Compound, Space group, Case, Method, Remark, Result, experiment
AuAlO2, Pna21, -, OFR2, -, CBM effective mass 1.47 m_e, -
Mg6ZnGa, I4/mmm, -, HSEsol, -, theoretical E_gap 0.00 eV, -
CuRh2Zn, I-4m2, -, DFT (PBEsol), -, DOS within ~0.2 eV of EF 1.230 states/eV per atom; mean magnitude of the group velocity on the Fermi surface 1.929 10⁵ m/s; electron spin polarization in an energy window around EF -4.30 %; Voigt–Reuss–Hill shear modulus 64.94 GPa; E_VRH 176.5 GPa; elastic stiffness constant C11 252.8 GPa, -
GeSi3, P-6m2, on the lattice of SnSi3, HSE06 hybrid DFT, without LO-TO splitting, highest optical phonon frequency at Γ 451 cm^-1, "Si0.75Ge0.25 (diamond-type random alloy, Fd-3m): highest zone-centre phonon = 502 cm⁻¹ (film, 300 K, Raman scattering)"
B3PAsSb, P3m1, at 2 GPa, evGW@r2SCAN, -, theoretical E_gap 1.15 eV, -
Zr7Au, P4/mmm, on the lattice of Nb7Au, DFT (PBEsol), -, phonon-limited in-plane resistivity ρab at room temperature 38.54 μΩ·cm; phonon resistivity ρph parallel to c at room temperature 33.45 μΩ·cm; λe-ph 0.901; electron MFP at room temperature 2.545 nm, -
Au, R-3m, -, r2SCAN meta-GGA, -, V/N 17.6 A^3/atom, "Au (Fm-3m): volume = 16.88 Å³/atom (293 K, diffraction)"
Y2ZnIn, Fm-3m, -, DFT-LDA, -, V/N 23.0 A^3/atom, -